Q: What does mBEEF give for the MoCoGa(110) surface in F-43m (film thickness 11.8 Å) (remark: doubtful: it includes the strain energy of another functional's geometry)?
A: The specific surface energy is 2.65 J/m².

Q: What does optB86b-vdW give for Ti4Cr3N7 in I4mm (remark: not the ground state)?
A: The density of electronic states g(E) within roughly 0.4 eV on either side of the Fermi level is 0.522 states/eV per atom, the electron spin polarization in an energy window around E_F is 20.00 % and the largest local spin magnetic moment μ_spin is 2.371 μB.

Q: What does DD-r2SCANH give for vanadium-site Al (Al_V) in palmierite-type Sr3V2O8 (12.5% Al-doped)?
A: The total magnetic moment per cell is 2 μB.

Q: What does HISS give for Al-site Sb (Sb_Al) in V2AlC MAX phase in P6_3/mmc (sublattice concentration 1/8)?
A: The density of electronic states g(E) within roughly 0.4 eV on either side of the Fermi level is 0.422 states/eV per atom.

Q: What does HISS give for the Cd4HgSeTe4(010) surface in Cm (film thickness 9.1 Å) (remark: doubtful: it includes the strain energy of another functional's geometry)?
A: The specific surface energy is 0.24 J/m².

Q: What does DFT-PBEsol give for the RbCuCl3(100) surface in I4/mcm (film thickness 3.5 Å)?
A: The specific surface energy is 0.13 J/m².

Q: What does DFT-PBEsol give for the (11-20) surface of Cs4KH5 in R-3m (8.6 Å film)?
A: The ionization potential is 2.99 eV.

Task: estimate the r2SCAN+D3(BJ) result for Sr2MgIn2 in P4/mbm.
Answer: density of electronic states g(E) within roughly 0.2 eV on either side of the Fermi level 0.696 states/eV per atom

Q: What does optB86b-vdW give for the (110) surface of Ag2Cu3Al8 in Cmmm (20.5 Å film)?
A: The density of electronic states g(E) within roughly 0.2 eV on either side of the Fermi level is 0.281 states/eV per atom.

Q: What does DFT-PBEsol give for TiV3O8 in P1 (remark: doubtful: it relaxed to a cell whose proportions differ from the given one's by over 8%)?
A: The density of electronic states g(E) within roughly 0.4 eV on either side of the Fermi level is 0.423 states/eV per atom, the electron spin polarization in an energy window around E_F is 84.29 % and the largest local spin magnetic moment μ_spin is 0.848 μB.

In the lab, Fe3Al (Fm-3m) shows an ordered moment of 2.14 μB (for Fe, Fe I site).
Q: What does DFT-r2SCAN give for L12 Fe3Al in Pm-3m?
A: The elastic stiffness coefficient c44 is 139.1 GPa, the largest local spin magnetic moment μ_spin is 2.570 μB and the Poisson's ratio ν_H in the Hill approximation is 0.376.

Q: What does vdW-DF2 give for a neutral vacancy on the Se sublattice (V_Se) (site 1 of 2) in MgCdSe2 in Pmc2_1 (simulation box of 32 atoms)?
A: The calculated max. energy gap near E_F is 1.757 eV and the calculated electronic gap between occupied and empty levels is 1.757 eV.

Q: What does HSE12s give for a free-standing 2D crystal of Zr3TiS8 in R-3m (2-layer slab)?
A: The E_vac − E_CBM is 5.52 eV.

Q: What does DFT-r2SCAN give for Hg-site Au (Au_Hg) in stannite-type Cu2HgGeS4 (sublattice concentration 1/4) (remark: doubtful)?
A: The c lattice constant is 10.46 Å.

Task: estimate the r2SCAN+D3(BJ) result for neutral Li on the La site (Li_La) in LiLa2ReO6 in P2_1/c (simulation box of 40 atoms).
Answer: calculated max. energy gap near E_F 1.889 eV and calculated electronic gap between occupied and empty levels 0.153 eV

Q: What does rMS-RPBEl give for the (010) surface of GdO2 in C2/m (7.8 Å film)?
A: The largest local spin magnetic moment μ_spin is 6.807 μB.

Q: What does r2SCAN+D3(BJ) give for Sc4AgCu2Ga in R-3m?
A: The density of electronic states g(E) within roughly 0.2 eV on either side of the Fermi level is 0.692 states/eV per atom.

Q: What does DFT-HSE06 give for In substituting for Cd in MgCdHg2Te4 in P-42m (1 in 4)?
A: The calculated max. energy gap near E_F is 0.884 eV and the calculated electronic gap between occupied and empty levels is 0.000 eV.

Q: What does DFT-HSE06 give for Bi-site As (As_Bi) (site 2 of 2) in MgFeBi2O6 in R3 (sublattice concentration 1/8) (remark: doubtful: the run may have ended in a false, metastable or unconverged electronic or spin state)?
A: The substitution energy E_sub is -1.97 eV.

Task: estimate the DFT-HSE06 result for WMo2C3 in P-62m.
Answer: density of electronic states g(E) within roughly 0.4 eV on either side of the Fermi level 0.148 states/eV per atom

Task: estimate the DFT-r2SCAN result for a neutral vacancy on the Ge sublattice (V_Ge) (5-fold site) in Ca2AgZn4Ge3 in P-4m2 (supercell size: 30 atoms, reference: pure elements).
Answer: defect formation energy 1.50 eV

Task: estimate the DFT-HSE06 result for the (100) surface of CeFe2P2 in I4/mmm (3.8 Å film).
Answer: calculated band-gap energy 0.00 eV

Q: What does r2SCAN+D3(BJ)-ATM give for Fr2RbLuF6 in Fm-3m?
A: The electron effective mass is 0.41 m0.

Q: What does DFT-PBEsol give for Sn-site Cu (Cu_Sn) in ilmenite-type ZnSnO3 in R-3 (sublattice concentration 1/8)?
A: The substitution energy E_sub is 5.00 eV.

Task: estimate the rMS-RPBEl result for Cs2UI4Br2 in I4/mmm.
Answer: net spin moment 0.22 Bohr magnetons per atom

Q: What does DFT-HSE06 give for HfFe5 in F-43m?
A: The density of electronic states g(E) within roughly 0.4 eV on either side of the Fermi level is 0.233 states/eV per atom, the electron spin polarization in an energy window around E_F is 25.85 % and the largest local spin magnetic moment μ_spin is 3.124 μB.

Task: estimate the HISS+SOC result for D019 WIr3.
Answer: density of electronic states g(E) within roughly 0.4 eV on either side of the Fermi level 0.445 states/eV per atom

Q: What does r2SCAN+SOC give for Y3SnTe2 in Immm (remark: doubtful: it includes the strain energy of another functional's geometry)?
A: The E_f is -1.42 eV atom⁻¹.

When BiInS3 (Pnma) is measured, the band gap is 1.3 eV (film, 500 nm, optical absorption).
Q: What does DFT-HSE06 give for the BiInS3(001) surface in Pnma (film thickness 19.5 Å)?
A: The calculated band-gap energy is 2.46 eV.

Q: What does DFT-r2SCAN give for Ba5CaAs6 in Amm2?
A: The electron effective mass is 0.29 m0.

Task: estimate the DFT (LDA) result for the Ru4Ni(001) surface in Immm (film thickness 6.5 Å).
Answer: E_vac − E_F 4.65 eV

Q: What does HSE12s give for a neutral In vacancy (4-fold site) in In2Ga4N5As in P3 (36-atom cell) (remark: doubtful)?
A: The calculated max. energy gap near E_F is 0.832 eV.